Simulation summary

CaLaSeS in P4mm | SevenNet-0 (machine-learned potential) | energy of formation -2.0 eV/atom
Hf2Pt2Co2ZnGa in P-4m2, +1.5% uniaxial strain along [110] | r2SCAN | density of states within about 0.2 eV of the Fermi level 0.232 states/eV per atom | spin polarisation near the Fermi level 94.08 % | largest spin moment on one atom 1.474 μB
Co4Ni3Pd in P2/m | PBEsol | density of states within about 0.2 eV of the Fermi level 1.073 states/eV per atom | spin polarisation near the Fermi level -72.73 % | largest spin moment on one atom 1.731 μB
ordered AlAs0.4Sb0.6 in R-3m, uniaxial strain ∥ [0001]: -2% | r2SCAN | lattice constant a 3.869 Å | lattice constant c 48.95 Å | density 5.103 g/cm³ | mean distance to the nearest neighbour 2.718 Å | shortest distance from Al to its first shell of neighbours 2.640 Å | longest distance from Al to its first shell of neighbours 2.883 Å
Pt5Sn2 in P4/mmm | mBEEF | volume 17 Å³/atom
CsScS2 in P6_3/mmc | WC | computed smallest direct gap 2.397 eV
carbon disulphide in P4_2/mnm, at a pressure of 4 GPa | HSE06+D3 | computed smallest direct gap 3.248 eV | elastic constant C11 26.18 GPa | elastic constant C12 26.52 GPa | elastic constant C13 17.43 GPa | elastic constant C33 31.06 GPa | elastic constant C44 7.56 GPa
PbGe2SSe2 in Imm2, at a pressure of 6 GPa | r2SCAN | volume 22 Å³/atom
V2WFe2 in R-3m | PBEsol | bulk modulus 229 GPa
LaInS2 in R-3m, at a pressure of 1.5 GPa | MS2 | mean electron mass 1.31 m_e
Hf5Fe4Ge in P4/mmm | HSE06 (remark: doubtful: it includes the strain energy of another functional's geometry) | energy of formation 0.1 eV/atom
Mn2SnGe in I4mm, +3% biaxial strain in the (001) plane | HSE06 | computed band gap 0.0 eV
VMo5Ge2 in P-4m2 | r2SCAN | volume 15 Å³/atom
Fe5Ge2Si in Fmmm | HSE06 (remark: not the ground state) | density of states within about 0.4 eV of the Fermi level 0.235 states/eV per atom | largest spin moment on one atom 3.494 μB
CsAsCl6 in R-3m | PBE0 | computed band gap 3.2 eV
MgNi2Ga in Pm-3m | LDA (remark: doubtful: it includes the strain energy of another functional's geometry) | energy of formation -0.3 eV/atom
Cu3Sn in P63/mmc | PBEsol | density 9.271 g/cm³ | mean distance to the nearest neighbour 2.601 Å | lattice constant a 5.508 Å | lattice constant c 4.218 Å | mean distance from the Cu site to its 12 nearest neighbours 2.688 Å; vs expt.: Cu3Sn (phase not stated): density = 8.9 g/cm³ (298 K)
Co6IrGe4 in P3m1 | HSE12 (remark: doubtful: the cell isn't fully relaxed) | volume 14 Å³/atom
ScFeO3 in P4mm | LDA+U | net moment 0.0 μB/atom
titanium trisulfide in P2_1/m, +1.8% [100]/[010] shear strain | HSE06+D3 | computed smallest direct gap 1.042 eV | energy relative to the unstrained cell 0.700 meV/atom | shear stress 0.661 GPa; vs expt.: unstrained TiS3 (P21/m): band gap = 1.07 eV (optical absorption)
Hg3WN4 in I-42m, +2% uniaxial strain along [001] | LDA | density of states within about 0.2 eV of the Fermi level 0.104 states/eV per atom
Cu2ZnTiS2Se2 in Fmm2 | LDA | hole mass (harmonic mean over directions) 0.785 m_e
ordered Cd0.8Zn0.2Se in R-3m | PBEsol | density of states within about 0.2 eV of the Fermi level 0.309 states/eV per atom
Ba2SeH2 in I4/mmm, uniaxial strain ∥ [100]: +1.6% | SCAN | computed band gap 2.4 eV
Ru4NiGe5 in C2/m | r2SCAN | density of states within about 0.2 eV of the Fermi level 0.618 states/eV per atom
Ta4SnC2As in P-6m2, +2.4% biaxial strain parallel to (0001), zero out-of-plane strain | r2SCAN | density of states within about 0.2 eV of the Fermi level 0.349 states/eV per atom | energy relative to the unstrained cell 21.69 meV/atom | mean in-plane stress, positive in tension 9.311 GPa
Y2Co2CIn2 in C2/m, at a pressure of 10 GPa | r2SCAN | longest distance from Co to its first shell of neighbours 1.751 Å | change in volume -8.636 %
Hf2InTe4 in P2/m | MACE-MPA-0 (machine-learned potential) | energy of formation -0.7 eV/atom
SmMn2Ge2 in I4/mmm | PBEsol | lattice constant a 3.931 Å | lattice constant c 10.87 Å | density 8.016 g/cm³ | mean distance to the nearest neighbour 2.537 Å; vs expt.: a = 4.064, c = 10.892 Å (X-ray powder diffraction)
ordered MgHf0.5Zr0.5RhGa in Fmm2 | HSE06 | computed band gap 0.0 eV
UPdSn in P6_3/mmc | HISS | net moment 1.0 μB/atom
Ti4Co3IrBi4 in P-43m | PBEsol | energy of formation -0.4 eV/atom